Computed values

hybrid DFT (HSE06) predicts that Ni₃B (Pnma) has a lattice parameter along the a axis of 5.072 Å, a cell length b of 6.606 Å and a cell parameter along the c axis of 4.357 Å. Measurements on Ni3B (Pnma) find a = 5.222, b = 6.617, c = 4.392 Å (polycrystal, 293 K, Guinier powder X-ray diffraction, on the paper's own axes).